Compound, Symmetry, Case, measured, Theory, Bulk modulus [GPa]
MnCdSeTe, Cm, -, -, SevenNet-l3i5 (machine-learned potential), 41
HfNiSi, F-43m, -, -, r2SCAN, 168
AlMo, Cmmm, -, -, MACE-MPA-0 (machine-learned potential), 199
hexagonal CdTe, -, Cmc21 symmetry before relaxation, CdTe (F-43m): bulk modulus 43.7 GPa, MACE-MPA-0 (machine-learned potential), 33
Rh, -, -, bulk modulus 276 GPa (fcc), PBE, 257
NbTaN2, Imm2, -, -, SevenNet-l3i5 (machine-learned potential), 282
Ge2CO2, I-4m2, -, -, PBE+D3, 62
L12 Ru3Nb, -, -, -, PET-OMat-S (machine-learned potential), 250
TaScPb2O6, P4/mmm, -, -, LDA, 190
cubic ZrC, -, -, "bulk modulus 226 GPa (initial value from lattice parameter compression, shock-based marker pressure scale, high-pressure X-ray diffraction)", PBE, 224
ZnHfO3, R3c, -, -, PBEsol, 189
Hf2CaBaO6, Pm, -, -, SevenNet-l3i5 (machine-learned potential), 143